Calculated properties

r2SCAN run on Sn3Ge3C2 in R3m finished: formation enthalpy = 0.5 eV atom⁻¹
MACE-MPA-0 (machine-learned potential) run on AlPOS₃ in No. 1 finished: formation enthalpy = -1.0 eV atom⁻¹
PET-OMat-S (machine-learned potential) run on Ga2Al2AsN3 in P3m1 finished: formation enthalpy = -0.7 eV atom⁻¹
r2SCAN+D3(BJ) run on Ra₂ZrTiO₆ in No. 225 finished: formation enthalpy = -3.5 eV atom⁻¹
r2SCAN+rVV10 run on TiPd₇ in No. 225 finished: formation enthalpy = -0.3 eV atom⁻¹
HSE06 run on TiCu in No. 51 (remark: doubtful: it relaxed to a cell whose proportions differ from the given one's by over 8%) finished: formation enthalpy = -0.1 eV atom⁻¹ [lab value: TiCu (P4/nmm): formation enthalpy -22.25 kJ/mol (calorimetry)]
HSE06+D3(BJ) run on TiSn3S4Se4 in P3m1 finished: formation enthalpy = -0.7 eV atom⁻¹
r2SCAN run on BAl3P2Sb2 in Cm finished: formation enthalpy = -0.2 eV atom⁻¹